DFT results

MACE-MPA-0 (machine-learned potential) run on Ca1 Hf1 P4 Pd4 in C2/m, -1% uniaxial strain along [010] finished: mean atomic volume = 16.2 Å3/atom
PBE+D3(BJ) run on 3R-MoSSe in R3m, -3% biaxial strain in the (0001) plane, other dimensions held finished: mean nearest-neighbor separation = 2.423 Å, min. Mo–1NN distance = 2.381 Å, longest Mo–neighbour distance in the first coordination sphere = 2.507 Å
DFT-PBEsol run on Mg3ZnGe2O8 in R-3m finished: electron band mass = 0.29 m_e
DFT (LDA) run on Mg1 O4 Si2 in Imma finished: orientationally averaged effective hole mass (harmonic average) = 0.662 m_e
HSEsol run on S1 Se1 Sn1 in P-3m1, on the lattice of ZrSSe finished: calculated minimum direct band gap = 1.523 eV
SevenNet-l3i5 (machine-learned potential) run on Fe3Co2Pd5 in C2/m, +0.8% biaxial strain in the (100) plane finished: mean atomic volume = 13.8 Å3/atom
CHGNet 0.3.0 (machine-learned potential) run on Cu3Au-type TaIr3, +0.75% biaxial strain in the (001) plane finished: strain-induced change in total energy = 0.834 meV atom⁻¹, direction-averaged in-plane stress σ_ip (positive for tension) = 1.139 GPa
CHGNet 0.3.0 (machine-learned potential) run on sodium nitrite in Imm2, +1.6% uniaxial strain along [010] finished: mean atomic volume = 13.8 Å3/atom; vs experiment: unstrained NaNO2 (Imm2): volume = 13.83 Å³/atom (diffraction)
DFT (r2SCAN) run on ZrHfSi4 in C2/m finished: mean distance between the hafnium site and the 10 closest atoms = 2.793 Å
DFT (r2SCAN) run on Bi1 Sb1 Se2 Te1, 2D sheet finished: a = 4.183 Å, mean nearest-neighbor separation = 2.906 Å, vertical distance between the top and bottom atoms = 7.206 Å, min. Sb–1NN distance = 2.820 Å, longest Sb–neighbour distance in the first coordination sphere = 3.164 Å
DFT-PBEsol run on Ge2 Hf1 N4 in Cc, +0.5% biaxial strain in the (100) plane finished: strain-induced change in total energy = 0.670 meV atom⁻¹, direction-averaged in-plane stress σ_ip (positive for tension) = 1.853 GPa
DFT-PBE run on Pt3 S3 Se1 Te2, 2D sheet, +1% biaxial strain in its plane finished: strain-induced change in total energy = 1.869 meV atom⁻¹, average in-plane stress (tensile positive) = 0.847 N/m
DFT-PBEsol run on Ge3 Nb4 Si5 Ti4 in Pm finished: mean atomic volume = 15.3 Å3/atom
DFT-PBE run on Ag2 Nb2 O3 Se3 in R3, at 4 GPa finished: a = 6.225 Å, length of lattice vector c = 15.45 Å, D_calc = 6.596 g/cc, mean nearest-neighbor separation = 2.246 Å, min. Nb–1NN distance = 1.943 Å, longest Nb–neighbour distance in the first coordination sphere = 1.949 Å
DFT-PBE run on Cu3Au-type MnZn3, no spin (remark: doubtful) finished: N(E) within ~0.4 eV of E_F = 0.921 states/eV per atom
DFT (LDA) run on magnesium metastannate in P4mm finished: mean atomic volume = 13.2 Å3/atom